[LDA] rhombohedral IrCuNi2Al4 [R-3m]: density of states within about 0.2 eV of the Fermi level = 0.291 states/eV per atom
[r²SCAN] K2AgCuTe2 [P-6m2]: elastic Debye temperature = 206.0 K
[r²SCAN] tetragonal Zn4Ag3 [I4/mmm]: calculated band gap = 0.00 eV
[r²SCAN] cubic Ca2CdSeO6 [Fm-3m] (remark: doubtful): hole mass (harmonic mean over directions) = 1.249 m_e
[r²SCAN+D3(BJ)] monoclinic HfPt2Se4Te2 [Cm], +1% biaxial strain in the (001) plane: lattice constant a = 19.28 Å, lattice constant b = 3.843 Å, lattice constant c = 5.968 Å, density = 8.561 g/cm³, mean distance to the nearest neighbour = 2.588 Å, shortest distance from Te to its first shell of neighbours = 2.632 Å
[HSE06] monoclinic Y2C3N6 [C2/m]: volume = 12.7 Å³ per atom
[HSE06] monoclinic Ca3MoO6 [C2/m]: calculated band gap = 3.79 eV
[r²SCAN] rhombohedral In2Al5P5As2 [R3m]: electron effective mass = 0.36 electron masses
[PET-MAD-S 1.6 (machine-learned potential)] monoclinic Pb4ZnSeTe4 [Cm]: shear modulus (Hill average) = 11.77 GPa, Young's modulus (Hill average) = 29.36 GPa, Poisson's ratio (Hill average) = 0.247, longitudinal speed of sound in a polycrystal = 2.212 km/s, transverse speed of sound in a polycrystal = 1.282 km/s, elastic Debye temperature = 130.2 K
[HSE06] monoclinic Pd4AuCuSn4 [Pm], +1.2% uniaxial strain along [010]: calculated band gap = 0.00 eV
[HSE06] orthorhombic La4GeZrO10 [Amm2], on the lattice of La4HfZrO10: calculated smallest direct gap = 4.688 eV, median energy of the optical transitions = 9.902 eV
[TM] cubic MnPd2Ga [Fm-3m]: magnetic moment = 1.03 μB per atom
[SG4] Cu4In4Se7S [Imm2], -1.2% uniaxial strain along [010]: volume = 23.5 Å³ per atom
[HSE06] monoclinic KS3 [C2] (remark: doubtful: it includes the strain energy of another functional's geometry): formation energy = -0.52 eV per atom
[PBEsol] rhombohedral disodium chromate (Na2CrO4) [R-3], -1% biaxial strain in the (0001) plane: lowest optical phonon at the zone centre (negative if imaginary) = 46.85 cm⁻¹, mean electronic relative permittivity = 2.669, long-wavelength refractive index (mean over directions) = 1.634, birefringence (extraordinary less ordinary index) = 0.004; vs observed: unstrained Na2CrO4 (Cmcm): refractive index = 1.765 (powder, at 589 nm, least principal value, grain immersion in white light)
[PBEsol+SOC] tetragonal Sc5FeTe4 [I4/m], at 0.5 GPa: calculated band gap = 0.00 eV